Computed values

r2SCAN predicts that NaCa2IO6 (P21/c) has a mean Bader charge (Na) of 0.88 e, a mean Bader charge (Ca) of 1.63 e, a mean Bader charge (I) of 3.65 e and a mean Bader charge (O) of -1.30 e.

r2SCAN+rVV10 predicts that C7H4N2F2 (P-1, no. 2) has a volume of 10 Å³ per atom. When it is measured, the volume is 11.32 Å³/atom (150 K, diffraction).

r2SCAN gives Sr2Cu3Ga4Ge (P-4m2) a colour CIELAB (L*) of 82, a colour CIELAB (a*) of 0.00, a colour CIELAB (b*) of 10 and a colour CIELAB (C*) of 10.

r2SCAN+rVV10 gives MnTe5 (Cmmm, no. 65) a formation energy of -0.1 eV per atom.

r2SCAN+rVV10 gives Y8Ge3SbTe4 (R-3m, no. 166) a plasma frequency of 2.71 eV, a rms Fermi velocity of 6.95 ×10⁵ m/s, a resistivity times mean free path of 46.6 ×10⁻¹⁶ Ω m², a lowest plasma frequency of 2.61 eV, a highest plasma frequency of 2.76 eV and a resistivity times mean free path along best axis of 45.4 ×10⁻¹⁶ Ω m².

r2SCAN gives La12Ni6Sb (Im-3) a permittivity at 633 nm (ε1) of -3.0 and a permittivity at 633 nm (ε2) of 16.

r2SCAN gives RbPd2O3 (R-3m, no. 166) an electron mass (in the ab plane) of 3.5 m_e and an electron mass (along c) of 28 m_e.

r2SCAN gives Mg4Zn3In (P4/mmm) a plasma frequency of 8.51 eV, a rms Fermi velocity of 12.8 ×10⁵ m/s, a resistivity times mean free path of 9.10 ×10⁻¹⁶ Ω m², a lowest plasma frequency of 8.45 eV, a highest plasma frequency of 8.63 eV and a resistivity times mean free path along best axis of 9.02 ×10⁻¹⁶ Ω m².

r2SCAN gives MgHfCuIn (P4mm, no. 99) a magnetic moment of 0.1 μB per atom.

r2SCAN+rVV10 predicts that Bi4SnS7 (P-3m1, no. 164) has a distance to the next valence band of 0.14 eV.

r2SCAN gives Ta6GaSb (Pm-3) a bulk modulus of 195 GPa.

r2SCAN predicts that Mg2Ni3Ir (P63/mmc) has a states at the Fermi level per eV per atom of its element (Ni 3d) of 0.58 and a states at the Fermi level per eV per atom of its element (Ir 5d) of 0.56.